Formula  Space group  System  Method  Remark  Electron work function [eV]  measured
Mo3Ag2  C2/m  (100) surface, 6.8 Å film  r2SCAN meta-GGA  -  4.41  -
CrB  Cmcm  (001) surface, 4.3 Å film  DFT-LDA  -  4.76  CrB (Cmcm): work function = 3.02 eV (extrapolated to 0 K from linear high-temperature dependence)
half-Heusler LuNiSb  F-43m  (110) surface, 6.6 Å film  DFT (PBE)  -  3.85  -
Pt2Ga3  P-3m1  (0001) surface, 15.7 Å film  DFT (PBEsol)  -  4.46  -
NbP  I4_1md  (110)-oriented surface, 5.9 Å thin film  DFT (PBEsol)  -  3.88  -
beta-Sn  I4_1/amd  (100)-oriented surface, 14.6 Å thin film  DFT-LDA  -  4.49  work function = 4.4 eV ((100) face)
PtNiGe  Pmmn  (100)-oriented surface, 7.0 Å thin film  vdW-DF-C09  -  4.78  -
ScVSi4  -  (110) film, about 8 Å thick (on the ordered crystal's own axes), with Y for the outermost Sc  DFT (PBEsol)  doubtful: the cells may differ in a second way, such as a distortion that only some of them made, so their differences needn't come from the stated change  3.92  -
hcp Sc  -  (0001)-oriented surface, 5.2 Å thin film  DFT (PBE)  -  3.35  Sc (P63/mmc): work function = 3.5 eV
YCo2Ge2  I4/mmm  (100)-oriented surface, 5.9 Å thin film  DFT (PBEsol)  -  4.22  -
Mg2SnSiN4  I-4  (100)-oriented surface, 7.1 Å thin film  PBE+D3  -  5.16  -
NaBi  P4/mmm  (101) surface, 16.9 Å film  r2SCAN+rVV10  -  3.60  -